Simulation summary

Crystal & Symmetry & System & Theory & Remark & Average volume per atom [Å3/atom] & observed \\
\hline
low cristobalite (SiO₂) & - & - & GGA-PBEsol & - & 14.9 & volume = 14.40 Å³/atom (338 K, diffraction) \\
Zr2PtNiSi4 & Pm & - & r²SCAN & - & 15.9 & - \\
joséite-B (Bi₄Te₂S) & - & - & LDA & - & 31.2 & - \\
tetragonal Fe-Co-Pd compound Fe₂CoPd₉ & P4/mmm & - & BEEF-vdW & - & 15.0 & - \\
hexagonal Pd-Au-Sn compound Pd₅AuSn₃ & P6₃/mcm & - & HSE12 & - & 17.0 & - \\
PbHg3SSe3 & P3m1 & - & vdW-DF3-opt2 & - & 31.0 & - \\
rhombohedral Ti-W compound Ti₂W₃ & R3̄m & - & GGA-PBEsol & - & 15.6 & - \\
Ti2N2S & Cmc21 & -2% uniaxial strain along [001] & r²SCAN & - & 17.9 & - \\
monoclinic Zn₄SiGe₃O₁₂ & Cm & (010) in-plane biaxial strain of +3% & GGA-PBEsol & - & 13.9 & - \\
ZrSeTe & P63mc & - & r2SCAN+D3(BJ) & - & 28.9 & - \\
orthorhombic Fe-Co-Ni compound Fe₃Co₄Ni₅ & Pmm2 & (001) in-plane biaxial strain of +1% & GGA-PBEsol & - & 10.6 & - \\
CoPtSi & P4/nmm & -2.25% uniaxial strain along [001] & PET-OMat-S (machine-learned potential) & - & 12.8 & - \\
tetragonal magnesium iron nickel oxide Mg₅FeNi₂O₈ & P4/mmm & - & HSE & not the ground state & 9.4 & - \\
rhombohedral GaIn₄AsSb₄ & R3m & - & PET-OMAD-S (machine-learned potential) & - & 32.3 & - \\
rhombohedral Mg-Rh-Al compound Mg₂RhAl₃ & R3̄m & under 20 GPa pressure & r²SCAN & - & 14.4 & - \\
monoclinic W-Co-Ru compound WCoRu₃ & Cm & - & r²SCAN & - & 13.4 & - \\
orthorhombic CH₄N₂Se & Pmc2₁ & under 1 GPa pressure & r2SCAN+D3(BJ) & - & 10.7 & - \\
cubic Fr₂TeCl₆ & Fm3̄m & (110) in-plane biaxial strain of +0.8% & r²SCAN & - & 34.2 & - \\
tetragonal Al₅P₂As₃ & I4̄m2 & - & r²SCAN & - & 21.9 & - \\
trigonal In₃AlP₂Sb₂ & P3m1 & (101̄0) in-plane biaxial strain of +1% & LAK & - & 30.6 & - \\
Ta2Si & I4/mcm & +0.8% uniaxial strain along [110] & vdW-DF3-opt1 & - & 16.0 & - \\
Sb2O3 & R-3c & - & GGA-PBEsol & - & 15.0 & Sb2O3 (Fd-3m): volume = 17.34 Å³/atom (diffraction) \\
tetragonal magnesium zinc oxide MgZnO₂ & I4̄2d & (001) in-plane biaxial strain of +0.75% & GGA-PBEsol & - & 11.9 & - \\
Nb3Ir & Pm-3n & -1% uniaxial strain along [111] & PET-OMAD-S (machine-learned potential) & - & 16.7 & unstrained Nb3Ir (Pm-3n): volume = 16.89 Å³/atom (diffraction) \\
trigonal WSSe & P3m1 & - & PET-OMAD-S+D3(BJ) (machine-learned potential) & - & 17.6 & - \\
orthorhombic manganese iron silicide MnFe₁₄Si & Cmmm & uniaxially strained by +2.25% along [100] & GGA-PBEsol & - & 10.8 & - \\
tetragonal calcium tin selenide Ca₃SnSe₄ & P4/mmm & - & GGA-PBEsol & - & 25.8 & - \\
monoclinic Ba₂BiTaO₆ & - & (010) in-plane biaxial strain of -1.5% & HSE & - & 15.4 & - \\
tetragonal Sn₂Hg₂SeTe₃ & I4/mmm & - & GGA-PBEsol & - & 27.8 & - \\
cubic B₄SbAs₃ & P4̄3m & - & r²SCAN & - & 14.8 & - \\
orthorhombic Ti-Ir compound TiIr₂ & Cmmm & - & HSEsol & - & 14.1 & - \\
tetragonal strontium tungsten oxide Sr₂WO₄ & I4/mmm & - & r²SCAN & - & 14.2 & - \\